{"formula": "WZrN2", "sg": "P-6m2", "xc": "MACE-MPA-0 (machine-learned potential)", "V/N [Å³ per atom]": 11.1}
{"formula": "WSeTe", "case": "isolated sheet, 2L, θ = 0°, Se-over-hollow registry", "xc": "PBE+D3(BJ)", "remark": "doubtful", "VBM depth below vacuum [eV]": 3.94}
{"formula": "ordered ZrMo0.5W0.5Ge2Si2", "sg": "Pmm2", "case": "superlattice with a 1 + 1 repeat", "xc": "DFT (PBE)", "theoretical band gap [eV]": 0.00}
{"formula": "silver indium telluride", "sg": "I-42d", "xc": "r2SCAN meta-GGA", "CBM effective mass [m0]": 0.06}
{"formula": "NiCoHf", "sg": "Imma", "case": "superlattice with a 1 + 1 repeat", "xc": "PET-OMat-S (machine-learned potential)", "VRH shear modulus G [GPa]": 73.39, "polycrystalline Young's modulus (Hill) [GPa]": 192.9, "highest Γ-point phonon frequency of the simulation cell [cm⁻¹]": 334.6, "Poisson's ratio (Hill)": 0.314, "longitudinal sound speed in the polycrystalline material [km/s]": 4.740, "polycrystalline shear wave velocity [km/s]": 2.466}
{"formula": "CoNiSi2Ge2", "sg": "R-3m", "case": "4 + 4 superlattice", "xc": "MACE-MPA-0 (machine-learned potential)", "formation enthalpy [eV per atom]": -0.29}
{"formula": "cobalt(II) bromide", "case": "isolated sheet, parallel bilayer, Br-on-Br stacking", "xc": "rev-vdW-DF2", "VBM depth below vacuum [eV]": 6.04}
{"formula": "SnPbSSe", "sg": "Pmm2", "xc": "MACE-MPA-0 (machine-learned potential)", "B_0 [GPa]": 41}
{"formula": "ordered W0.5Mo0.5Ru3", "sg": "P-6m2", "xc": "r2SCAN meta-GGA", "density of states within about 0.4 eV of the Fermi energy [states/eV per atom]": 0.934}
{"formula": "MoTiSSe2Te", "sg": "Pm", "case": "superlattice with a 2 + 2 repeat", "xc": "DFT-LDA", "density of states within about 0.4 eV of the Fermi energy [states/eV per atom]": 0.384}
{"formula": "ordered Nb2Al0.5Ga0.5C", "sg": "P-6m2", "case": "superlattice with a 3 + 3 repeat", "xc": "DFT (PBE)", "density of states within about 0.4 eV of the Fermi energy [states/eV per atom]": 0.398}
{"formula": "BiCdBaF", "sg": "P4/nmm", "xc": "DFT (PBEsol)", "theoretical band gap [eV]": 0.16}
{"formula": "ordered Cd0.5Zn0.5S", "sg": "P-4m2", "xc": "DFT (PBE)", "ρ_calc [g/cc]": 4.378, "mean nearest-neighbor separation [Å]": 2.421, "lattice parameter along the a axis [Å]": 3.997, "c-axis length [Å]": 5.744, "mean interatomic distance between sulfur and its 4 nearest neighbouring atoms [Å]": 2.464}
{"formula": "SnBiSbS4", "case": "sheet, two layers, parallel, S over Sb", "xc": "DFT-LDA", "interlayer binding energy of the bilayer [J/m^2]": 0.238}
{"formula": "ordered In0.25Al0.75As0.5P0.5", "sg": "Pmm2", "case": "superlattice with a 2 + 2 repeat", "xc": "TASK", "theoretical band gap [eV]": 2.20}
{"formula": "CdLaLiSbAs", "sg": "Pmmm", "case": "superlattice with a 1 + 1 repeat", "xc": "r2SCAN meta-GGA", "ρ_calc [g/cc]": 6.269, "mean nearest-neighbor separation [Å]": 2.890, "lattice parameter along the a axis [Å]": 4.214, "b-axis length [Å]": 6.670, "c-axis length [Å]": 8.574, "mean interatomic distance between arsenic and its 5 nearest neighbouring atoms [Å]": 2.829}
{"formula": "BiNa2SbS3Te", "sg": "Cm", "case": "superlattice with a 1 + 1 repeat", "xc": "HSE06 hybrid DFT", "theoretical band gap [eV]": 1.40}
{"formula": "TaNbN2", "sg": "P-3m1", "xc": "SevenNet-0 (machine-learned potential)", "C44 [GPa]": 140.0}
{"formula": "TaHfZr2Ge4", "sg": "Pmmm", "case": "superlattice with a 1 + 1 repeat", "xc": "DFT (PBE)", "density of states within about 0.4 eV of the Fermi energy [states/eV per atom]": 0.466}
{"formula": "InNaSe2", "sg": "I-42d", "xc": "WC", "remark": "doubtful: it includes the strain energy of another functional's geometry", "formation enthalpy [eV per atom]": -0.78}
{"formula": "rhodium", "xc": "CHGNet 0.3.0 (machine-learned potential)", "V/N [Å³ per atom]": 14.2, "experiment": "volume 13.75 Å³/atom (diffraction)"}
{"formula": "indium monotelluride", "case": "isolated sheet", "xc": "PBEsol+D3", "VBM depth below vacuum [eV]": 5.48}
{"formula": "NiCuPt4Fe2", "sg": "Pmma", "case": "superlattice with a 2 + 2 repeat", "xc": "MACE-MPA-0 (machine-learned potential)", "VRH shear modulus G [GPa]": 84.14, "polycrystalline Young's modulus (Hill) [GPa]": 223.3, "Poisson's ratio (Hill)": 0.327, "longitudinal sound speed in the polycrystalline material [km/s]": 4.645, "polycrystalline shear wave velocity [km/s]": 2.354, "Debye temperature from elastic constants [K]": 327.0}
{"formula": "ordered ZnSe0.5Te0.5", "sg": "P3m1", "xc": "PET-OMat-S (machine-learned potential)", "B_0 [GPa]": 47}